Simulation summary

[r2SCAN] orthorhombic Ta₃N₅ (space group Imm2, #44), +1.5% biaxial strain in the (001) plane: average volume per atom = 11.8 Å3/atom [experiment: unstrained Ta3N5 (Cmcm): volume = 12.82 Å³/atom (diffraction)]
[PBE] tetragonal Ag₂ClBr (space group P4/nmm, #129): min. optical phonon freq. at Γ (imag. as negative) = 23.25 1/cm
[r2SCAN] chalcopyrite AgGaSe2 (space group I-42d) (remark: doubtful: it includes the strain energy of another functional's geometry): formation energy per atom = -0.53 eV/atom [experiment: formation enthalpy = -239.4 kJ/mol (298 K, EMF)]
[PBE] hexagonal LaNi₃Pb₂ (space group P6/mmm, #191), at 3 GPa: a = 5.774 Å, cell length c = 4.084 Å, volumetric mass density = 10.27 g/cm3, average distance from each atom to its closest neighbor = 2.752 Å, smallest first-neighbour distance of lead = 2.636 Å, longest Pb bond length in the first coordination shell = 2.636 Å
[PET-MAD-S 1.6 (machine-learned potential)] monoclinic NbW₂Mo₃ (space group C2/m, #12): modulus of rigidity (Hill average) = 95.68 GPa, E_Hill = 245.7 GPa, VRH Poisson's ratio = 0.284, longitudinal wave velocity of the polycrystalline aggregate = 4.971 km/s, polycrystalline transverse sound velocity = 2.731 km/s, ΘD (elastic) = 358.6 K
[PBE] HfZr3O8 (space group P1), -1.5% biaxial strain in the (001) plane: average volume per atom = 11.8 Å3/atom
[PBEsol] monoclinic Y₆ScInN₈ (space group C2/m, #12), +2% biaxial strain in the (001) plane: average volume per atom = 14.1 Å3/atom
[rev-vdW-DF2] trigonal Sn₄Si₄C₅Ge₃ (space group P3m1, #156): a = 3.447 Å, cell length c = 26.91 Å, volumetric mass density = 5.189 g/cm3, average distance from each atom to its closest neighbor = 2.104 Å, smallest first-neighbour distance of germanium = 2.279 Å, longest Ge bond length in the first coordination shell = 2.743 Å
[PBE] rocksalt AgCl, -3% biaxial strain in the (111) plane, other dimensions held (remark: without LO-TO splitting): highest optical phonon frequency at Γ = 126 1/cm [experiment: unstrained AgCl (Fm-3m): highest zone-centre phonon = 119 cm⁻¹ (25 K, far-infrared reflection)]
[PBE] wurtzite ZnSe (space group P63mc): a = 4.047 Å, cell length c = 6.645 Å, volumetric mass density = 5.086 g/cm3, average distance from each atom to its closest neighbor = 2.481 Å [experiment: a = 3.98, c = 6.53 Å (wurtzite), density = 5.266 g/cm³ (wurtzite)]
[PBE+U] orthorhombic TlCrVO₅ (space group Pmn2₁, #31): a = 3.856 Å, unit-cell edge length b = 7.198 Å, cell length c = 10.64 Å
[BLYP] trigonal CoAg₂Al₃ (space group P3m1, #156), no spin: density of electronic states g(E) within roughly 0.4 eV on either side of the Fermi level = 0.585 states/eV per atom
[r2SCAN] rhombohedral Sr₃CrGaO₆ (space group R3̄c, #167): maximum spin magnetic moment on a single atom = 2.830 μ_B
[PBE] Heusler FeCo2Ge (space group Fm-3m): total magnetic moment per atom = 1.36 Bohr magnetons per atom [experiment: saturation moment per atom = 1.39 μB (at 4.2 or 5 K)]
[PBEsol] MgSnS2 (space group P4/mmm): average volume per atom = 21.2 Å3/atom
[PBE] trigonal MnFe₂ (space group P3̄m1, #164): total magnetic moment per atom = 1.71 Bohr magnetons per atom
[r²SCAN+rVV10] tetragonal ZnPb₃O₄ (space group I4mm, #107) (remark: without LO-TO splitting): highest optical phonon frequency at Γ = 549 1/cm
[PET-OMat-S (machine-learned potential)] FeTeO4 (space group Cmmm) (remark: not the ground state): highest phonon frequency at q = 0 for the cell used in the calculation = 668.8 1/cm
[r2SCAN] monoclinic HfZrTi₄N₆ (space group C2/m, #12): density of electronic states g(E) within roughly 0.4 eV on either side of the Fermi level = 0.370 states/eV per atom
[Stillinger-Weber (force field)] CdZn3S2Se2 (space group R3m): single-crystal elastic constant C44 = 30.12 GPa, VRH Poisson's ratio = 0.301, longitudinal wave velocity of the polycrystalline aggregate = 4.897 km/s, polycrystalline transverse sound velocity = 2.611 km/s, ΘD (elastic) = 307.7 K
[PBE+D3(BJ)] trigonal WSSe (space group P3m1, #156), +0.75% uniaxial strain along [11-20]: average volume per atom = 18.7 Å3/atom
[r2SCAN] cubic ZrRu₃C (space group Pm3̄m, #221), at 2 GPa: density of electronic states g(E) within roughly 0.2 eV on either side of the Fermi level = 0.284 states/eV per atom
[PBE] orthorhombic In₂GaAlSb₄ (space group Fmm2, #42), -1.5% biaxial strain in the (001) plane: average volume per atom = 32.7 Å3/atom
[PBE] tetragonal WGeSi (space group I4mm, #107), -0.75% biaxial strain in the (001) plane: density of electronic states g(E) within roughly 0.2 eV on either side of the Fermi level = 0.187 states/eV per atom, mean carrier speed at the Fermi energy = 4.770 10⁵ m/s, strain energy per atom = 2.277 meV/atom, average in-plane stress (tensile positive) = -3.417 GPa